First-principles data

orthorhombic CrVO4 (Cmcm), -0.5% uniaxial strain along [001] | PW91 | calculated energy gap: 0.8 eV; vs experiment: CrVO4 (Cmcm): optical gap = 2.62 eV (from a Tauc plot for direct transitions, at room temperature, by optical absorption, on a pressed polycrystalline pellet)